C<sub>6</sub>H<sub>8</sub>P<sub>2</sub> [P2<sub>1</sub>/c] by TASK -> theoretical minimum direct band gap 1.701 eV
Br1 I1 O8 Rb2 [I-4m2], 5 GPa by rSCAN -> theoretical minimum direct band gap 3.382 eV
Ag1 Al1 Ba1 F6 [P312], 1.5 GPa by HSE -> theoretical minimum direct band gap 5.107 eV
Cd5 Hg1 S3 Se2 Te1 [Cm], -2.4% biaxial strain parallel to (001), zero out-of-plane strain by HSE -> theoretical minimum direct band gap 1.133 eV, average in-plane stress (tensile positive) -3.063 GPa
Ge3 Pb1 Te4 [R-3m] by LDA -> theoretical minimum direct band gap 0.498 eV
Ag1 As2 Ca2 Cu1 [P-6m2] by HSE -> theoretical minimum direct band gap 0.669 eV
Bi2 O6 Pb1 Sr1 [R3], in the unit cell of SrBi<sub>2</sub>TiO<sub>6</sub> by DD-r2SCANH -> theoretical minimum direct band gap 3.521 eV, median ħω of optical transitions 7.581 eV
C18H10Cl2O2S2 [P-1], -3.6% uniaxial strain along [100] by HSE06+D3(BJ) -> theoretical minimum direct band gap 1.982 eV [measured: unstrained C18H10Cl2O2S2 (P-1): optical gap 2.08 eV (295 K, optical spectroscopy)]
BaSrO2 [P-6m2] by GW (G0W0@PBE) -> theoretical minimum direct band gap 4.203 eV
CF<sub>4</sub> phase II, 1.5 GPa by rev-vdW-DF2 -> theoretical minimum direct band gap 9.575 eV
Ge1 Se1 Sn1 Te1 [Pm], (001) plane strained biaxially by +1.5% by HSE -> theoretical minimum direct band gap 1.121 eV
N [Immm], at 6 GPa by DD-r2SCANH -> theoretical minimum direct band gap 12.61 eV [measured: N2 (Pa-3): optical gap 8.5 eV (film, 6 K, VUV absorption)]